First-principles data

At the HSE06 hybrid DFT level, the (10-10) fcc Au surface (11.1 Å film) shows a computed band gap of 0.00 eV. Experiment gives bulk Au (Fm-3m) a band gap of 0 eV (a metal, no gap). At the DFT (PBEsol) level, CaCdZnNAs in P2_1/m, No. 11 (remark: doubtful: the cells may differ in a second way, such as a distortion that only some of them made, so their differences needn't come from the stated change) shows a computed band gap of 0.00 eV. According to HSE06 hybrid DFT, the (010) surface of Rb2AgCl7 in C2/m (10.3 Å film) has a computed band gap of 1.67 eV. At the DFT (PBEsol) level, the (11-20) Mg4Pt2GaGe surface in P-6m2, No. 187 (4.4 Å film) shows a computed band gap of 0.00 eV. According to optPBE-vdW, a (101)-oriented slab of Fe8N (about 8 Å thick) has a computed band gap of 0.00 eV. According to HSE06 hybrid DFT, the (1 0 0) BaNb2O6 surface in Pbam, No. 55 (9.1 Å film) has a computed band gap of 3.76 eV. Experiment gives bulk BaNb2O6 (C2221) a band gap of 3.84 eV (powder, diffuse reflectance). At the HSE06 hybrid DFT level, Cs2RbTaS2Se2 in Fmm2, No. 42 shows a computed band gap of 3.33 eV. At the DFT (PBEsol) level, the (111) surface of Co in Fm-3m (4.0 Å film) shows a computed band gap of 0.00 eV. In the lab, bulk Co (A1, Fm-3m) shows a band gap of 0 eV (metallic, no gap). According to HSE06 hybrid DFT, the (1 0 0) Ga5As3Sb2 surface in I-4m2, No. 119 (4.1 Å film) has a computed band gap of 1.54 eV. In the lab, GaAs0.6Sb0.4 (alloy, F-43m) shows a band gap of 0.95 eV (298 K, E0 transition; flash-evaporated films and bulk samples, optical measurement). According to HSE06 hybrid DFT, the (0 1 0) TaW3Mo4 surface in Immm, No. 71 (4.5 Å film) has a computed band gap of 0.00 eV. According to HISS, the (0 1 0) ScCoP surface in Pnma, No. 62 (3.7 Å film) has a computed band gap of 0.79 eV. According to r2SCAN meta-GGA, the (100) surface of BeZn3Te4 in I-42m (11.9 Å film) has a computed band gap of 1.30 eV. At the BEEF-vdW level, the (10-10) RuZn2Si surface in P6_3/mmc, No. 194 (10.3 Å film) shows a computed band gap of 0.00 eV. At the WC level, a (10-10) film of ScZr8 (about 7 Å thick ({11-20} on the underlying hexagonal axes)) shows a computed band gap of 0.00 eV. According to DFT (PBEsol), the (0001) Pt3Te8 surface in R-3, No. 148 (3.6 Å film) has a computed band gap of 0.00 eV. At the DFT (PBEsol) level, the (1 0 1) LaGa6 surface in P4/nbm, No. 125 (7.1 Å film) shows a computed band gap of 0.00 eV.